When AgCNTe in Pnnm, orthorhombic is calculated with PET-OMat-S (machine-learned potential), the lowest zone-center optical phonon frequency (negative if imaginary) is 17.88 1/cm.
We ran PBEsol on AlB2-type titanium diboride in P6/mmm, hexagonal and found that its volume is 8 A^3/atom. Experimentally, TiB2 (P6/mmm) has a volume of 8.55 Å³/atom (diffraction).
When MgZnSe2 in R-3m (-3.6% biaxial strain in the (10-10) plane, other dimensions held) is calculated with PBEsol, the strain energy is 31.81 meV atom⁻¹ and the mean in-plane stress (negative in compression) is -7.597 GPa.
We ran LDA on InHCl in I4/mmm, tetragonal (under an applied pressure of 2 GPa) and found that its lowest zone-center optical phonon frequency (negative if imaginary) is 37.39 1/cm.
We ran BLYP on β1-AlCu₃ in Fm-3m, cubic (-0.75% uniaxial deformation along [111]) (remark: without LO-TO splitting) and found that its highest phonon wavenumber at q = 0 (without LO–TO splitting) is 276 1/cm.
We ran SevenNet-0 (machine-learned potential) on Zn₂Sc in P-62m, hexagonal (remark: doubtful: it relaxed to a cell whose proportions differ from the given one's by over 8%) and found that its elastic stiffness constant C44 is 23.60 GPa, its VRH Poisson's ratio is 0.385, its v_L (polycrystal) is 4.340 km s⁻¹, its speed of sound (shear waves, polycrystal) is 1.878 km s⁻¹ and its Debye temperature from elastic constants is 243.7 K.
We ran PET-OMat-S (machine-learned potential) on In3Al4P4As3 in R3m (on the lattice of In3Al4P4Sb3) and found that its lowest zone-center optical phonon frequency (negative if imaginary) is 31.19 1/cm.
When AlGa₃In₃Sb₇ in R3m, rhombohedral is calculated with PBEsol, the ΔE_f is -0.1 eV/atom.
When Al₄GaInPd₄ in C2/m, monoclinic is calculated with PBEsol, the density of states within about 0.2 eV of the Fermi energy is 0.257 states/eV per atom.
We ran HSE06 on Ga₂AgNaS₂Te₂ in C2, monoclinic and found that its speed of sound (shear waves, polycrystal) is 1.844 km s⁻¹ and its Debye temperature from elastic constants is 205.5 K.
When magnesium molybdate in C2/c, monoclinic is calculated with r2SCAN, the electron band mass is 4.38 m_0.
When PbZr₃Sr₄O₁₂ in P-1, triclinic is calculated with HSE06+BSE, the BSE refractive index at 589 nm is 2.166.
We ran TM on Cd₃MgSTe₃ in R3m, rhombohedral and found that its hole effective mass (harmonic mean over directions) is 0.258 m_0.
When Cd₂SSe in I4₁/amd, tetragonal is calculated with CHGNet 0.3.0 (machine-learned potential) (remark: without LO-TO splitting), the highest phonon wavenumber at q = 0 (without LO–TO splitting) is 155 1/cm.
We ran MACE-MPA-0+D3(BJ) (machine-learned potential) on LiNa₇S₄ in Pm, monoclinic and found that its arithmetic mean of the Voigt and Reuss shear moduli is 18.92 GPa, its modulus of elasticity (Hill average) is 48.05 GPa, its max. Γ phonon freq. (computed cell) is 322.2 1/cm, its energy of mixing ΔE_mix (reference states: Li₂S and Na₂S, both in space group Pnma) is -1.296 meV atom⁻¹, its VRH Poisson's ratio is 0.270 and its v_L (polycrystal) is 5.335 km s⁻¹.
When In2Al3As2Sb3 in R3m is calculated with HSE06, the lowest zone-center optical phonon frequency (negative if imaginary) is 36.40 1/cm.
We ran HSE12s on LaAgMgCd4 in P4/mmm (remark: without LO-TO splitting) and found that its highest phonon wavenumber at q = 0 (without LO–TO splitting) is 190 1/cm.
When Ga₃LaMg₄ in P4/mmm, tetragonal is calculated with PBEsol, the ΔE_f is -0.3 eV/atom.
We ran HISS on Nb₂NaLiS₆ in Pmm2, orthorhombic and found that its calculated energy gap is 1.4 eV.
When Ga₄NP₂As in I-42m, tetragonal (+3.6% [110]/[001] shear strain) is calculated with HSE06, the lowest zone-center optical phonon frequency (negative if imaginary) is 107.1 1/cm.
When Mo₂Si in P4/nmm, tetragonal is calculated with WC, the calculated energy gap is 0.0 eV.
We ran r2SCAN on Al₃BP₃N in Pmm2, orthorhombic and found that its calculated energy gap is 0.6 eV.
We ran HSE06 on K2Lu4TaNbO12 in Cm and found that its volume is 14 A^3/atom.
We ran PBEsol on CuMgF₄ in P2₁/c, monoclinic and found that its bulk modulus B_0 is 93 GPa.